Calculated properties

When triclinic In2GaAlSb3As [P1, No. 1] is calculated with r2SCAN meta-GGA, the mean atomic volume is 30.2 Å^3/atom. When AuBe5-type HfNi5 is calculated with r2SCAN+rVV10, the mean atomic volume is 12.0 Å^3/atom. When Mn3PtN (Pm-3m) is measured, the volume is 12.53 Å³/atom (diffraction). We ran BEEF-vdW on antiperovskite Mn3PtN [Pm-3m, No. 221] (remark: not the ground state) and found that its mean atomic volume is 12.5 Å^3/atom. When unstrained CuGaSe2 (I-42d) is measured, the volume is 21.76 Å³/atom (293 K, diffraction). When chalcopyrite CuGaSe2 (+0.8% uniaxial deformation along [100]) is calculated with HSE06 hybrid DFT, the mean atomic volume is 22.2 Å^3/atom. We ran PET-OMat-S (machine-learned potential) on tetragonal In3Al2P5 [I-4m2, No. 119] ((001) biaxial strain, ε = -2%) and found that its mean atomic volume is 23.5 Å^3/atom. When tetragonal MgNb2Ru3 [P4/mmm, No. 123] is calculated with r2SCAN+rVV10, the mean atomic volume is 15.5 Å^3/atom. When rhombohedral TiVMo2O6 [R3, No. 146] is calculated with r2SCAN meta-GGA (remark: doubtful), the mean atomic volume is 10.7 Å^3/atom. When tetragonal Mn2NiGe [P4/mmm, No. 123] is calculated with r2SCAN+rVV10, the mean atomic volume is 13.1 Å^3/atom. We ran PET-OMat-S (machine-learned potential) on monoclinic WAs2 [C2/m, No. 12] and found that its mean atomic volume is 17.4 Å^3/atom. Experimentally, TiNi (P21/m) has a volume of 13.70 Å³/atom (diffraction). When TiNi [P4/nmm] is calculated with MS-B86bl, the mean atomic volume is 13.5 Å^3/atom. We ran HSE06 hybrid DFT on LiGaSn [Fmmm] and found that its mean atomic volume is 21.8 Å^3/atom. We ran PET-OMat-S (machine-learned potential) on SrHSBr [P63mc] and found that its mean atomic volume is 30.3 Å^3/atom. We ran rVV10 on trigonal Ge3S2Se4 [P-3m1, No. 164] and found that its mean atomic volume is 22.7 Å^3/atom. We ran r2SCAN+rVV10 on hexagonal GeSiC2 [P-6m2, No. 187] (+0.5% uniaxial deformation along [11-20]) and found that its mean atomic volume is 15.2 Å^3/atom. We ran r2SCAN+SOC on orthorhombic HfTa3Pd2Sb6 [Fmm2, No. 42] and found that its mean atomic volume is 20.8 Å^3/atom. We ran r2SCAN meta-GGA on monoclinic Sn3Ge4C3 [Cm, No. 8] and found that its mean atomic volume is 17.9 Å^3/atom.